First-principles data

Compound	Symmetry	System	Functional	Remark	Result	experiment
InSiTe3	R-3, rhombohedral	temperature: 300	Boltzmann equation in r²SCAN+rVV10	-	mean κ_lat at T = 300 K obtained by solving the phonon Boltzmann equation with r2SCAN force constants 1.87 W/mK; lowest principal lattice thermal conductivity at 300 K from the phonon Boltzmann equation with r2SCAN force constants 0.83 W/mK; lattice thermal conductivity anisotropy ratio κ_max/κ_min at 300 K (BTE, r2SCAN) 2.89; mean fractional phonon linewidth at T = 300 K from r²SCAN Boltzmann transport calculations 2.18 %; relative coherence contribution to the lattice thermal conductivity at 300 K (BTE, r2SCAN) 5.54 %	InSiTe3 (P-3): thermal conductivity 0.75 W/(m K) (polycrystal, 95% dense, 295 K, laser flash)
silver cadmium gallium telluride Ag2CdGa12Te20	R3, rhombohedral	temperature: 300	Boltzmann equation in r²SCAN+rVV10	-	mean κ_lat at T = 300 K obtained by solving the phonon Boltzmann equation with r2SCAN force constants 0.75 W/mK; lowest principal lattice thermal conductivity at 300 K from the phonon Boltzmann equation with r2SCAN force constants 0.72 W/mK; lattice thermal conductivity anisotropy ratio κ_max/κ_min at 300 K (BTE, r2SCAN) 1.13; mean relative phonon linewidth at 300 K (dispersion-corrected r2SCAN) 1.9 %; wave-like tunneling fraction of the lattice thermal conductivity at 300 K from r2SCAN with van der Waals corrections 13 %	-
Sc2Zn4AgNaO8	R-3m, rhombohedral	temperature: 300	Boltzmann equation in r²SCAN	-	mean κ_lat at T = 300 K obtained by solving the phonon Boltzmann equation with r2SCAN force constants 12.19 W/mK; lowest principal lattice thermal conductivity at 300 K from the phonon Boltzmann equation with r2SCAN force constants 3.76 W/mK; lattice thermal conductivity anisotropy ratio κ_max/κ_min at 300 K (BTE, r2SCAN) 4.37; mean fractional phonon linewidth at T = 300 K from r²SCAN Boltzmann transport calculations 1.61 %; relative coherence contribution to the lattice thermal conductivity at 300 K (BTE, r2SCAN) 2.41 %	-
ordered Mg0.5Hg0.25Cd0.25S	Pmm2, orthorhombic	temperature: 300	Boltzmann equation in r²SCAN	-	mean κ_lat at T = 300 K obtained by solving the phonon Boltzmann equation with r2SCAN force constants 3.32 W/mK; lattice thermal conductivity along the least conductive direction at 300 K (r2SCAN) 1.62 W/mK; r2SCAN anisotropy ratio (max/min) of the lattice thermal conductivity κ_L at 300 K 2.6; average frequency-normalised phonon broadening at 300 K at the r2SCAN level 2.4 %; relative coherence contribution to the lattice thermal conductivity at 300 K (BTE, r2SCAN) 3.43 %	-
zinc gallium oxide Zn2Ga2O5	Imm2, orthorhombic	temperature: 300	Boltzmann equation in r²SCAN	-	mean κ_lat at T = 300 K obtained by solving the phonon Boltzmann equation with r2SCAN force constants 16.86 W/mK; lattice thermal conductivity along the least conductive direction at 300 K (r2SCAN) 8.21 W/mK; r2SCAN anisotropy ratio (max/min) of the lattice thermal conductivity κ_L at 300 K 3.7; average frequency-normalised phonon broadening at 300 K at the r2SCAN level 1.2 %; relative coherence contribution to the lattice thermal conductivity at 300 K (BTE, r2SCAN) 1.15 %	-
InZrS3	P-3m1	temperature: 300	Boltzmann equation in r²SCAN+rVV10	-	mean κ_lat at T = 300 K obtained by solving the phonon Boltzmann equation with r2SCAN force constants 7.58 W/mK; lowest principal lattice thermal conductivity at 300 K from the phonon Boltzmann equation with r2SCAN force constants 0.87 W/mK; κ_lat anisotropy (most conductive over least conductive direction) at T = 300 K in r2SCAN with a dispersion correction 12.6; mean relative phonon linewidth at 300 K (dispersion-corrected r2SCAN) 2.9 %; relative coherence contribution to the lattice thermal conductivity at 300 K (BTE, r2SCAN) 1.67 %	-
PtGeS	Pca21, orthorhombic	temperature: 300, grain: 20	Boltzmann equation in r²SCAN+rVV10	-	mean κ_lat at T = 300 K obtained by solving the phonon Boltzmann equation with r2SCAN force constants 25.70 W/mK; lowest principal lattice thermal conductivity at 300 K from the phonon Boltzmann equation with r2SCAN force constants 21.95 W/mK; lattice thermal conductivity anisotropy ratio κ_max/κ_min at 300 K (BTE, r2SCAN) 1.32; mean fractional phonon linewidth at T = 300 K from r²SCAN Boltzmann transport calculations 0.26 %; relative coherence contribution to the lattice thermal conductivity at 300 K (BTE, r2SCAN) 0.19 %; average lattice thermal conductivity at 300 K for a grain size of 20 nm (r2SCAN+rVV10) 4.14 W/mK	-
thallium niobium selenide TlNbSe3	P21/c, monoclinic	temperature: 300	Boltzmann equation in r²SCAN+rVV10	-	mean κ_lat at T = 300 K obtained by solving the phonon Boltzmann equation with r2SCAN force constants 0.75 W/mK; lowest principal lattice thermal conductivity at 300 K from the phonon Boltzmann equation with r2SCAN force constants 0.36 W/mK; lattice thermal conductivity anisotropy ratio κ_max/κ_min at 300 K (BTE, r2SCAN) 4.17; mean fractional phonon linewidth at T = 300 K from r²SCAN Boltzmann transport calculations 5.00 %; relative coherence contribution to the lattice thermal conductivity at 300 K (BTE, r2SCAN) 18.00 %	-
scandium gallium oxide ScGa2O4	C2/m, monoclinic	temperature: 300	Boltzmann equation in r²SCAN	-	mean κ_lat at T = 300 K obtained by solving the phonon Boltzmann equation with r2SCAN force constants 19.17 W/mK; lattice thermal conductivity along the least conductive direction at 300 K (r2SCAN) 8.69 W/mK; r2SCAN anisotropy ratio (max/min) of the lattice thermal conductivity κ_L at 300 K 4; average frequency-normalised phonon broadening at 300 K at the r2SCAN level 1.0 %; relative coherence contribution to the lattice thermal conductivity at 300 K (BTE, r2SCAN) 1.36 %	-
sodium copper titanium selenide NaCu3TiSe4	P-43m, cubic	temperature: 300	Boltzmann equation in r²SCAN	-	mean κ_lat at T = 300 K obtained by solving the phonon Boltzmann equation with r2SCAN force constants 1.59 W/mK; lowest principal lattice thermal conductivity at 300 K from the phonon Boltzmann equation with r2SCAN force constants 1.59 W/mK; lattice thermal conductivity anisotropy ratio κ_max/κ_min at 300 K (BTE, r2SCAN) 1.00; mean fractional phonon linewidth at T = 300 K from r²SCAN Boltzmann transport calculations 3.87 %; relative coherence contribution to the lattice thermal conductivity at 300 K (BTE, r2SCAN) 9.17 %	-
HgAsP	Pna21, orthorhombic	temperature: 300	Boltzmann equation in r²SCAN	-	mean κ_lat at T = 300 K obtained by solving the phonon Boltzmann equation with r2SCAN force constants 1.09 W/mK; lowest principal lattice thermal conductivity at 300 K from the phonon Boltzmann equation with r2SCAN force constants 0.85 W/mK; lattice thermal conductivity anisotropy ratio κ_max/κ_min at 300 K (BTE, r2SCAN) 1.59; mean fractional phonon linewidth at T = 300 K from r²SCAN Boltzmann transport calculations 2.32 %; relative coherence contribution to the lattice thermal conductivity at 300 K (BTE, r2SCAN) 5.75 %	-
aluminum tantalum oxide Al2Ta6O11	P-3m1, trigonal	temperature: 300	Boltzmann equation in r²SCAN	-	mean κ_lat at T = 300 K obtained by solving the phonon Boltzmann equation with r2SCAN force constants 26.04 W/mK; lowest principal lattice thermal conductivity at 300 K from the phonon Boltzmann equation with r2SCAN force constants 18.13 W/mK; lattice thermal conductivity anisotropy ratio κ_max/κ_min at 300 K (BTE, r2SCAN) 1.65; mean fractional phonon linewidth at T = 300 K from r²SCAN Boltzmann transport calculations 0.80 %; relative coherence contribution to the lattice thermal conductivity at 300 K (BTE, r2SCAN) 0.80 %	-
zircon-type tantalum borate	-	temperature: 300	Boltzmann equation in r²SCAN	-	mean κ_lat at T = 300 K obtained by solving the phonon Boltzmann equation with r2SCAN force constants 46.13 W/mK; lowest principal lattice thermal conductivity at 300 K from the phonon Boltzmann equation with r2SCAN force constants 43.20 W/mK; lattice thermal conductivity anisotropy ratio κ_max/κ_min at 300 K (BTE, r2SCAN) 1.20; mean fractional phonon linewidth at T = 300 K from r²SCAN Boltzmann transport calculations 0.65 %; relative coherence contribution to the lattice thermal conductivity at 300 K (BTE, r2SCAN) 0.99 %	-
MnF2 (manganese(II) fluoride)	Pa-3, cubic	temperature: 300	Boltzmann equation in r²SCAN	without scattering by spins	mean κ_lat at T = 300 K obtained by solving the phonon Boltzmann equation with r2SCAN force constants 3.42 W/mK; lowest principal lattice thermal conductivity at 300 K from the phonon Boltzmann equation with r2SCAN force constants 3.42 W/mK; lattice thermal conductivity anisotropy ratio κ_max/κ_min at 300 K (BTE, r2SCAN) 1.00	MnF2 (P42/mnm): thermal conductivity 7.7 W/(m K) (single crystal, along a, 300 K)
barium gold sulfide BaAu2S2	I41/amd, tetragonal	temperature: 300	Boltzmann equation in r²SCAN+rVV10	-	mean κ_lat at T = 300 K obtained by solving the phonon Boltzmann equation with r2SCAN force constants 1.58 W/mK; lowest principal lattice thermal conductivity at 300 K from the phonon Boltzmann equation with r2SCAN force constants 0.98 W/mK; lattice thermal conductivity anisotropy ratio κ_max/κ_min at 300 K (BTE, r2SCAN) 1.92; mean fractional phonon linewidth at T = 300 K from r²SCAN Boltzmann transport calculations 2.08 %; relative coherence contribution to the lattice thermal conductivity at 300 K (BTE, r2SCAN) 9.38 %	-
Cs2CdGeSe4	C2/c	temperature: 300	Boltzmann equation in r²SCAN+rVV10	-	mean κ_lat at T = 300 K obtained by solving the phonon Boltzmann equation with r2SCAN force constants 0.28 W/mK; lowest principal lattice thermal conductivity at 300 K from the phonon Boltzmann equation with r2SCAN force constants 0.26 W/mK; lattice thermal conductivity anisotropy ratio κ_max/κ_min at 300 K (BTE, r2SCAN) 1.19; mean relative phonon linewidth at 300 K (dispersion-corrected r2SCAN) 5.1 %; wave-like tunneling fraction of the lattice thermal conductivity at 300 K from r2SCAN with van der Waals corrections 46 %	-